First-principles data

Compound & Symmetry & System & Method & Remark & Result & experiment \\
\hline
scheelite-type O4VY & - & uniaxial strain ∥ [001]: -3% & HSE06+BSE & - & binding energy Eb of the lowest-energy direct exciton 1.000 eV; spectral position of the lowest-energy bright exciton 3.781 eV; real part of the complex refractive index at 589 nm with excitonic effects 2.273 & unstrained O4VY (zircon type, I41/amd): refractive index = 1.98 (at 589 nm, synthetic) \\
C6HI2N3O6 & C2 & - & HSE06+D3(BJ) & - & calculated Eg 2.73 eV & - \\
Hf3Pb & Pm-3m, no. 221 & - & AM05 & - & reflectance (589 nm) 48.61 %; n at 589 nm 3.168; 589 nm extinction coefficient 2.700; n at 193 nm 1.405; 193 nm extinction coefficient 2.754 & - \\
orthorhombic antiperovskite OSiSr3 & - & - & DFT (PBEsol) & doubtful: the gap is so narrow that the bands may be inverted & average electron effective mass 0.12 mₑ & - \\
CdPdPt4Sb & P4/mmm, no. 123 & - & DFT (r2SCAN) & - & formation energy from the elements -0.34 eV atom⁻¹ & - \\
Fe3Co2Ni7 & C2 & -2% biaxial strain in the (001) plane & DFT (PBEsol) & - & mean atomic volume 10.3 A^3/atom & - \\
Al2O7Sn2 & C2/c, no. 15 & in the Al2Ge2O7 lattice & DFT (r2SCAN) & - & calculated Eg 2.77 eV & - \\
SbSe3Te & P2_1/m, no. 11 & under an applied pressure of 4.5 GPa & OFR2 & - & average DOS within approximately ±0.2 eV of the Fermi level 0.159 states/eV per atom & - \\
Br5IrNa2 & P4/mmm, no. 123 & - & MACE-MPA-0 (machine-learned potential) & without LO-TO splitting & highest Γ-point phonon frequency 247 1/cm & - \\
O3W & P4/nmm, no. 129 & shear strain of +4.5% between the [100] and [001] directions & DFT (PBEsol) & - & calculated Eg (direct) 0.542 eV & unstrained O3W (P21/c): smallest direct gap = 3.5 eV (direct optical gap, photoelectrochemical) \\
Bi3Se4 & R-3m, no. 166 & [0001] axis strained by +2%, remaining dimensions unchanged & rev-vdW-DF2 & - & average DOS within approximately ±0.2 eV of the Fermi level 0.411 states/eV per atom; strain energy 1.036 meV per atom; uniaxial stress (+ tensile, − compressive) 0.579 GPa & - \\
C12H8AuN5O3 & C2, no. 5 & +1.5% equibiaxial strain in (001) & rVV10 & - & calculated Eg 1.20 eV & - \\
HfNb2P & Cmcm, no. 63 & under biaxial strain of +4.5% in the (001) plane, other dimensions fixed & DFT (r2SCAN) & - & average DOS within approximately ±0.2 eV of the Fermi level 0.399 states/eV per atom; strain energy 77.90 meV per atom; half-trace of the in-plane stress tensor (compression negative) 14.66 GPa & - \\
HfRh4In2Si & P4/mmm & +2% biaxial strain in the (001) plane, other dimensions held & HSEsol & - & average DOS within approximately ±0.2 eV of the Fermi level 0.386 states/eV per atom; strain energy 16.74 meV per atom; half-trace of the in-plane stress tensor (compression negative) 8.364 GPa & - \\
Al3Ni4W & I4/mmm, no. 139 & - & DFT (r2SCAN) & - & theoretical density 8.419 g/cm3; mean nearest-neighbour (NN) spacing 2.508 Å; a-axis length 4.183 Å; lattice constant c 11.26 Å; mean distance d_avg of the 8 nearest atoms from the Ni site 2.521 Å & - \\
S3Zr & P2_1/m, no. 11 & shear strain of +6.75% between the [001] and [010] directions & rev-vdW-DF2 & doubtful & hole effective mass (harmonic mean over directions) 0.789 mₑ & unstrained S3Zr (P21/m): hole mass = 0.87 m_e (along b, nano-ARPES) \\